Simulation summary

compound, space group, case, method, remark, result, expt.
thallium copper selenide TlCuSe2, "I-42d, No. 122", -, r2SCAN, -, formation energy per atom -0.30 eV/atom, "formation enthalpy -98 kJ/mol (at 298 K, by electromotive force measurements)"
high-temperature barium germanate, -, -, r2SCAN, -, C11 97.1 GPa; C12 48.6 GPa; C13 33.2 GPa; C22 96.8 GPa; C23 35.4 GPa; C33 80.0 GPa, -
cesium bismuth zinc telluride CsBiZnTe3, "Cmcm, No. 63", -, r2SCAN+rVV10, -, square root of the per-axis mean-square displacement (MSD) of Cs at 298 K 0.161 Å; square root of the per-axis mean-square displacement (MSD) of Bi at 298 K 0.128 Å; square root of the per-axis mean-square displacement (MSD) of Zn at 298 K 0.131 Å; square root of the per-axis mean-square displacement (MSD) of Te at 298 K 0.118 Å, -
indium aluminum nitride InAl2N3, "Cmc2_1, No. 36", n-type carriers, r2SCAN with spin–orbit coupling, -, thermoelectric power (TEP) at 300 K with doping of 1e+18 per cubic centimetre -328 μV/K; thermoelectric power (TEP) at 300 K with doping of 1e+19 per cubic centimetre -148 μV/K; thermoelectric power (TEP) at 300 K with doping of 1e+20 per cubic centimetre -41 μV/K, -
barium niobium oxide Ba4Nb2O9, "P6_3/m, No. 176", hole-type charge carriers, r2SCAN with spin–orbit coupling, "The holes are so heavy that they may hop rather than move in bands, which the calculation assumes", thermoelectric power (TEP) at 900 K with doping of 1e+18 per cubic centimetre 835 μV/K; thermoelectric power (TEP) at 900 K with doping of 1e+19 per cubic centimetre 636 μV/K; thermoelectric power (TEP) at 900 K with doping of 1e+20 per cubic centimetre 438 μV/K; thermoelectric power (TEP) at 900 K with doping of 1e+21 per cubic centimetre 239 μV/K, -
Ba3Se2S, "C2/c, No. 15", -, r2SCAN and r2SCAN+rVV10, -, static dielectric constant ε0 12.3, -
sodium gold selenide NaAuSe2, "P2_1/c, No. 14", -, r2SCAN with spin–orbit coupling, "The undoped crystal's own electrons and holes change the coefficient by 10 μV/K or more up to 10¹⁹ per cm³ at 900 K, and the second set's often at heavier doping and lower temperature too. Those values hang on the gap, and on giving electrons and holes the same relaxation time. r2SCAN usually makes a gap too narrow. HSE06 gives these bands a gap of 1.56 eV", intrinsic Seebeck coefficient at 600 K -394 μV/K; intrinsic Seebeck coefficient at 900 K -301 μV/K, -
MnAl12 intermetallic, "Im-3, No. 204", -, r2SCAN, -, largest phonon frequency in the Brillouin zone 369 cm⁻¹; DOS-weighted average phonon frequency ωav 241 cm⁻¹; Debye temperature θD from the average phonon frequency 463 K; largest gap in the phonon spectrum 0 cm⁻¹; zero-point vibrational energy (ZPVE) 44.9 meV/atom; mass-specific isochoric heat capacity at 298 K 0.760 kJ/(kg K), -